compound, symmetry, system, experiment, theory, remark, top optical phonon [cm⁻¹]
MgCa4Se5, R-3m, -, -, PBEsol, without LO-TO splitting, 284
GeSbTe3, R3m, -2.4% [1-100] uniaxial strain, -, rVV10, without LO-TO splitting, 171
Tl2BaAs2, R-3m, -, -, PBEsol, without LO-TO splitting, 154
Nb2Ta3TiC6, P3m1, -, -, MACE-MPA-0 (machine-learned potential), without LO-TO splitting, 690
NbSiP, P4/nmm, "+4.5% shear, axes [001] and [110]", -, PET-OMAD-S (machine-learned potential), without LO-TO splitting, 460
Ti3MgN, Pm-3m, -, -, PBEsol, without LO-TO splitting, 621
CsKPdCl4, Pmmm, +1.5% biaxial strain in the (001) plane, -, PBEsol, without LO-TO splitting, 331
AlSc2YN4, R-3m, (10-10) in-plane biaxial strain of -0.8%, -, HSE06, without LO-TO splitting, 711
strontium pyroniobate, C2/m, -, "Sr2Nb2O7 (Cmc21): highest zone-centre phonon = 864.9 cm⁻¹ (300 K, Raman scattering)", r²SCAN, without LO-TO splitting, 868
NiIrW2, Pmm2, "uniaxial ε_[100] = +3%, ε⊥ = 0", -, PBEsol, without LO-TO splitting, 219
Na2HgSe2, I4/mmm, +0.8% biaxial strain in the (001) plane, -, PBEsol, without LO-TO splitting, 257
GaHf4GeC2, P-6m2, -, -, PET-OMat-S (machine-learned potential), without LO-TO splitting, 580